Simulation summary

## marcasite-type OsAs₂
B3LYP results
calculated least direct gap: 1.92 eV

## karrooite (magnesium dititanate) in Cmcm
AM05 results
elastic constant C33: 252 GPa
elastic constant C44: 77.2 GPa
elastic constant C66: 51.6 GPa

## Ca₅(BO₃)₃F in Cm
optB86b-vdW results
calculated band gap: 4.39 eV

## potassium tin sulfide K₂Sn₂S₅ in C2/c
rev-vdW-DF2 results
volume: 26.4 Å³ per atom

## CeWO₄Cl in Pc
r²SCAN results
volume: 15.8 Å³ per atom
experiment: volume 15.78 Å³/atom (298 K, diffraction)

## ZnCr2Se4 in Fd-3m
RPBE results
volume: 22.0 Å³ per atom

## L10 PtHg
PBE0 results
lattice constant a: 3.005 Å
lattice constant c: 3.888 Å
experiment: a = 2.971, c = 3.825 Å (diffraction)

## nickel(II) chromite in Fd-3m
revPBE+D3 results
remark: D3 may have made this false
lattice constant a: 8.309 Å
experiment: a = 8.318 Å (cubic, X-ray diffraction)

## YNi2B2C in I4/mmm
MS2 results
net moment: 0.00 μB per atom

## Sn4As3 in R-3m
r²SCAN results
volume: 25.4 Å³ per atom
experiment: volume 24.76 Å³/atom (diffraction)

## hexagonal chromium(I) hydride in P6₃/mmc
BLYP results
net moment: 0.00 μB per atom

## Ba₂B₁₀O₁₇ in P-1
optB88-vdW results
volume: 10.7 Å³ per atom
experiment: volume 10.64 Å³/atom (296 K, diffraction)

## UAs2 in P4/nmm
MS2 results
lattice constant a: 3.929 Å
lattice constant c: 7.970 Å
experiment: a = 3.96 Å (tetragonal anti-Cu2Sb type, powder, energy-dispersive X-ray diffraction)

## Ni2MnGa in Fm-3m
AM05 results
lattice constant a: 5.709 Å
experiment: a = 5.822 Å (L2_1, single crystal)

## CsBa₂SnS₄Cl in P2₁/c, using the r2SCAN-rVV10 relaxed structure
r²SCAN0 results
calculated least direct gap: 4.77 eV

## C14 HfMn2 in P63/mmc
GGA-PBE results
energy of formation: -0.24 eV per atom
experiment: formation enthalpy -60.9 kJ/mol (powder, high-temperature direct synthesis calorimetry)

## barium tantalum selenide Ba₃Ta₂Se₉ in P2₁/c, using the r2SCAN-rVV10 relaxed structure
PBE0 results
calculated band gap: 2.58 eV
experiment: band gap 1.6 eV (monoclinic Ba3TM2Se9 type, powder, 298 K, UV-vis diffuse reflectance)

## rock-salt sodium bromide
LAK results
volume: 25.8 Å³ per atom
experiment: volume 26.64 Å³/atom (diffraction)

## 1:2 ordered perovskite barium magnesium tantalum oxide
B3LYP results
remark: of the electrons alone, at long wavelengths
refractive index: 2.00
birefringence: 0.0225

## CsCl-type thallium monoiodide
BLYP results
energy of formation: -0.69 eV per atom
experiment: TlI (II, Cmcm): formation enthalpy -124 kJ/mol, or -0.643 eV/atom (298 K)

## copper iron diselenide in P-42m
MS2 results
energy of formation: -0.23 eV per atom

## η-AuSn4 in Ccce
revPBE results
volume: 26.9 Å³ per atom
experiment: AuSn4 (Aea2): volume 24.84 Å³/atom (diffraction)

## double perovskite barium nickel tungstate
rev-vdW-DF2 results
energy of formation: -2.50 eV per atom

## PrAlO3 in R-3c
revPBE results
bulk modulus: 174 GPa